| compound | symmetry | case | method | calculated Eg^dir [eV] | observed |
|---|---|---|---|---|---|
| InGaPAs | Pmm2 | - | PBE0 | 1.539 | - |
| gallium aluminum nitride GaAl₂N₃ | Cmc2₁, No. 36 | - | RPBE | 3.327 | GaAl2N3 (alloy, P63mc): band gap = 4.87 eV (film, optical transmittance and reflectance) |
| Ca3SbPO8 | R3m | - | HSE06@PBE | 4.921 | - |
| ScPbSe₂I | I-4m2, No. 119 | lattice fixed to that of ScSnSe₂I | DFT-PBEsol | 1.026 | - |